First-principles data

At the r2SCAN, from the Fermi surface level, hexagonal LiSrAg2 in P6_3/mmc shows a ⟨ωp⟩ of 4.81 eV.
According to r2SCAN, from the Fermi surface, Ba2IrAu in P-3m1 has a ⟨ωp⟩ of 2.27 eV.
According to r2SCAN, from the Fermi surface, tetragonal Sc2CoAl8 in P4/mmm has a ⟨ωp⟩ of 4.31 eV.
According to r2SCAN, from the Fermi surface, NiAs-type MnAs has a ⟨ωp⟩ of 5.15 eV. As measured, it has a plasma energy of 3.03 eV (polycrystal, optical measurement).
According to r2SCAN, from the Fermi surface, monoclinic Mg3Ag6In in P2_1/m has a ⟨ωp⟩ of 6.74 eV.
At the r2SCAN, from the Fermi surface level, rhombohedral Hf2Zr2C3O in R-3m shows a ⟨ωp⟩ of 4.52 eV.
According to r2SCAN, from the Fermi surface, cubic ScHf3 in Pm-3m has a ⟨ωp⟩ of 4.25 eV.
At the r2SCAN+rVV10, from the Fermi surface level, tetragonal BaCu2As2 in I4/mmm shows a ⟨ωp⟩ of 4.23 eV.
According to r2SCAN, from the Fermi surface, cubic VMo3 in Fm-3m has a ⟨ωp⟩ of 7.31 eV.
According to r2SCAN, from the Fermi surface, orthorhombic MnFeP in Pnma has a ⟨ωp⟩ of 1.48 eV.
At the r2SCAN, from the Fermi surface level, Hf3NbC4 in R-3m shows a ⟨ωp⟩ of 4.24 eV.
At the r2SCAN, from the Fermi surface level, AuSi in P63/mmc shows a ⟨ωp⟩ of 7.43 eV.